DFT results

Tb3CuSnS7 (P63, No. 173) / HSE06 (remark: 4f levels left out) / calculated band gap 2.56 eV
LaF3 (P-3c1) / HSE06 / calculated band gap 9.83 eV [measured: band gap 9.7 eV]
KCu4S3 (P4/mmm, No. 123) / GGA-PBE / calculated band gap 0.00 eV [measured: band gap 0 eV (metallic, no gap)]
PbCd(BO3)2 (R-3, No. 148) / DD-RSH-CAM with spin-orbit coupling / calculated band gap 4.49 eV
RbNaLi4Sb2 (R-3m, No. 166) / r2SCAN+rVV10 / calculated band gap 1.05 eV
HfCl2F2 (I4/mmm, No. 139) / HSE06 / calculated band gap 4.68 eV
YCuTe2 (P63mc) / HSE06 / calculated band gap 1.11 eV [measured: YCuTe2 (low-temperature trigonal, P-3m1): band gap 0.6 eV (ceramic)]
MgSeO3 (R-3) / HSE06 / calculated band gap 5.38 eV
2H-copper scandium oxide / HSE06 / calculated band gap 3.70 eV [measured: CuScO2 (phase not stated): optical gap 3.3 eV]
cesium hydrosulfide (CsHS) (I4/m, No. 87) / HSE06 / calculated band gap 4.56 eV
cubic perovskite lithium barium fluoride / HSE06 / calculated band gap 8.78 eV [measured: optical gap 10.08 eV (single crystal, VUV absorption edge)]
Pb2CuI5 (P3m1, No. 156) / HSE06 / calculated band gap 2.00 eV
Hf2N2Po (C2/c) / HSE06 / calculated band gap 1.49 eV
HeTi8C4 (R-3m, No. 166) / r²SCAN / calculated band gap 0.00 eV
Ca2Th3 (P-3m1, No. 164) / r2SCAN+rVV10 / calculated band gap 0.00 eV
calcite-type ScBO3 (R-3c) / HSE06 / calculated band gap 6.30 eV